[HSE] Ag2RuBr6, sheet: electron affinity = 6.22 eV
[r²SCAN] AgAl2PtTi2(11-20) surface (P-6m2, #187), thickness t = 4.4 Å: DOS within ~0.2 eV of EF = 1.254 states/eV per atom
[r²SCAN] B3C2Gd2 (Cmmm, #65): net spin moment = 2.06 Bohr magnetons per atom
[GGA-PBEsol] Hf3ScZn8 (P3m1, #156), neutral zinc on the hafnium site (next to 3 Hf, 1 Sc and 12 Zn), supercell size: 36 atoms: DOS within ~0.4 eV of EF = 0.770 states/eV per atom
[GGA-PBEsol] NTi2Zn (P63/mmc, #194), zinc-site lithium, 1 of 8 replaced: DOS within ~0.4 eV of EF = 0.591 states/eV per atom
[GGA-PBEsol] Nb3Ta2Zr(110) surface (P4/mmm, #123), thickness t = 4.7 Å: E_vac − EF = 4.42 eV
[LDA] MgHgZnTe3 (Cm), (010) surface, 8.9 Å film: electron affinity = 4.10 eV
[r²SCAN] GeO4Zr (I41/a, #88): calculated maximum gap around the Fermi energy = 4.595 eV, calculated gap between the highest occupied and lowest unoccupied levels = 4.595 eV
[GGA-PBEsol] TiCo5Al4 (P4/mmm): a-axis length = 2.870 Å, c-axis lattice parameter = 14.04 Å, ρ = 6.470 g cm⁻³, mean distance to the closest neighbouring atom = 2.459 Å, shortest interatomic contact = 2.451 Å
[r2SCAN+rVV10] CoIrO6Sr3 (R-3c, #167): DOS within ~0.4 eV of EF = 0.382 states/eV per atom, degree of spin polarisation around EF = -84.78 %, largest atomic spin magnetic moment = 2.712 Bohr magnetons; vs experiment: ordered moment = 3.6 μB (for Co, 4 K, neutron powder diffraction)
[HSE] rhombohedral BaO3Ti, titanium-site silicon, Si doping level: 25%: a-axis length = 5.678 Å, c-axis lattice parameter = 7.144 Å, ⟨d⟩ from the doped site to its 6 NNs = 2.090 Å, change in cell volume per atom = 4.816 %
[GGA-PBEsol] Ba2CsNb3O10 (P4/mmm, #123), neutral oxygen vacancy defect (site 4 of 4), 32-atom supercell, referenced to the pure elements: formation enthalpy = 5.72 eV
[HSE] BaO7Rh4S (Cm, #8), two dopants in close proximity (remark: doubtful: the cells may be in different spin or electronic states, so their differences needn't come from the stated change): calculated maximum gap around the Fermi energy = 0.699 eV, calculated gap between the highest occupied and lowest unoccupied levels = 0.496 eV
[r2SCAN+SOC] Ga4IrZn (I4/mcm, #140), neutral iridium vacancy defect, 24-atom supercell, referenced to the pure elements: formation enthalpy = 2.17 eV
[GGA-PBEsol] SSn (P212121, #19): volume = 24.0 Å3/atom; vs experiment: SSn (Pnma): volume = 24.54 Å³/atom (diffraction)
[HSE] LiNaTe(100) surface (P4/nmm, #129), thickness t = 13.4 Å: calculated band-gap energy = 2.78 eV